1. IrTiSi$_{2}$ (space group P2$_{1}$/m), neutral missing iridium atom, 32-atom cell: GGA-PBE density of states within about 0.4 eV of the Fermi level 0.507 states/eV per atom
2. antifluorite Li$_{2}$Se, (111) surface, 6.9 Å film: PBE0@PBE theoretical smallest direct gap 4.729 eV
3. MgMnZn2Cl8, sheet: r²SCAN largest spin moment on one atom 4.439 μB, energy of mixing from MnZnCl4 and MgZnCl4 as such sheets 0.222 meV/atom
4. ordered Ge$_{0.5}$Si$_{0.5}$O$_{2}$ (space group P2$_{1}$), (001) surface, 21.1 Å film: PET-MAD-S 1.6 (machine-learned potential) surface energy 1.70 J/m2
5. ordered Mg$_{0.5}$Cd$_{0.5}$S (space group P3m1): PET-OMAD-S (machine-learned potential) volume 23.6 Å³/atom
6. SbAs4P3 (space group R3m): SCAN density of states within about 0.4 eV of the Fermi level 0.155 states/eV per atom
7. ordered Mg$_{0.5}$Zn$_{0.5}$O (space group C2/m), (010) surface, 4.6 Å film: GGA-PBE mean distance to the nearest neighbour 2.038 Å, distance between the film's outermost nuclei 2.981 Å, shortest distance between two atoms 1.990 Å
8. Hf$_{5}$Sr (space group P2/m), (110) surface, 11.1 Å film: r²SCAN surface energy 1.27 J/m2
9. HfLi$_{2}$N$_{2}$ (space group P$\bar{3}$m1), (10$\bar{1}$1) surface, 7.5 Å film: PW91 theoretical smallest direct gap 1.153 eV
10. CaAl2PbSi (space group P3m1), (11-20) surface, 4.3 Å film: DFT-LDA electron affinity 3.72 eV
11. ordered Hf$_{0.5}$Ti$_{0.5}$N (space group P4/mmm), phosphorus at the nitrogen position (next to 2 Hf and 4 Ti), 6.25% P: r²SCAN density of states within about 0.4 eV of the Fermi level 0.386 states/eV per atom
12. GaB$_{4}$N$_{3}$P$_{2}$ (space group R3m): GGA-PBE theoretical gap between filled and empty levels 0.185 eV
13. Te$_{2}$Se (space group C2), (100) surface, 7.2 Å film: HSE03 theoretical smallest direct gap 1.199 eV
14. ordered InP$_{0.5}$As$_{0.5}$ (space group I$\bar{4}$2d), (110) surface, 8.4 Å film: GGA-PBE (remark: doubtful: it includes the strain energy of another functional's geometry) surface energy 0.49 J/m2
15. W4Mo, (100) film, about 13 Å thick ({211} on the underlying cubic axes): GGA-PBEsol lattice constant a 2.723 Å, lattice constant b 4.459 Å, mean distance to the nearest neighbour 2.622 Å, height between the outermost atoms 11.20 Å
16. CuAu-ordered Ga$_{0.5}$Al$_{0.5}$As (space group P$\bar{4}$m2): r²SCAN bulk modulus 74 GPa
17. SnGe$_{2}$SeTe$_{2}$ (space group P3m1): PET-OMAD-S (machine-learned potential) volume 26.2 Å³/atom
18. cubic SrTiO3 (space group Pm-3m), La substituting for Sr, 14.3% La: DFT-LDA theoretical widest gap near the Fermi level 1.927 eV, theoretical gap between filled and empty levels 0.000 eV; vs observed: undoped SrTiO3 (Pm-3m): band gap = 3.2 eV (bulk)
19. AlCu$_{2}$Co$_{2}$ (space group Imm2), (110) surface, 4.1 Å film: r²SCAN (remark: doubtful: it includes the strain energy of another functional's geometry) surface energy 1.64 J/m2
20. β-NaFeO2-type GaLiS$_{2}$, (110) surface, 10.1 Å film: HSE06@PBE theoretical band gap 2.98 eV; vs observed: bulk GaLiS2 (Pna21): band gap = 3.93 eV (300 K, optical absorption)
21. TiReSi (space group P-62m): r²SCAN density of states within about 0.4 eV of the Fermi level 0.243 states/eV per atom
22. ordered Zn$_{0.75}$Cd$_{0.25}$Te$_{0.25}$Se$_{0.5}$S$_{0.25}$ (space group Cm): PET-OMAD-S (machine-learned potential) energy of formation -0.58 eV/atom
23. Sb$_{2}$Te$_{3}$, 2D sheet: GGA-PBE theoretical widest gap near the Fermi level 0.653 eV, theoretical gap between filled and empty levels 0.653 eV
24. Sb$_{2}$SeTe$_{2}$ (space group R3m), 2D sheet, 3 layers: PBE+D3(BJ) (remark: doubtful) electron affinity 5.11 eV
25. Cr$_{4}$S$_{3}$OBr$_{4}$, 2D sheet: GGA-PBEsol (remark: doubtful) electron affinity 5.25 eV
26. ordered TiPtGe$_{0.5}$Si$_{0.5}$ (space group R3m), neutral missing titanium atom (site 1 of 2), 24-atom cell, from the pure elements: GGA-PBEsol defect formation energy 4.51 eV
27. TiO$_{2}$ (space group Pnma), (001) surface, 4.5 Å film: WC ionization energy 6.02 eV; vs observed: TiO2 (P42/mnm): ionisation energy = 7.36 eV (single crystal, (001) face, photoelectron spectroscopy)
28. WMoS2Se2 (space group Cm), sheet, 2 layers: vdW-DF hole mass (harmonic mean over directions) 1.076 m_e
29. Au$_{2}$Cu (space group C2/c), (001) surface, 9.1 Å film: GGA-PBEsol work function 5.16 eV
30. Rh$_{3}$LiNa$_{2}$O$_{6}$ (space group C2/m), (010) surface, 4.7 Å film: SevenNet-l3i5 (machine-learned potential) surface energy 1.39 J/m2
31. B2 ZnAu, (110) surface, 11.2 Å film: WC theoretical band gap 0.00 eV; vs observed: bulk ZnAu (CsCl type, Pm-3m): band gap = 0 eV (a metal, no gap)
32. ordered TiSi$_{0.75}$Ge$_{0.25}$ (space group Pmmm), niobium at the titanium position (site 1 of 2), 12.5% Nb: GGA-PBEsol density of states within about 0.4 eV of the Fermi level 0.610 states/eV per atom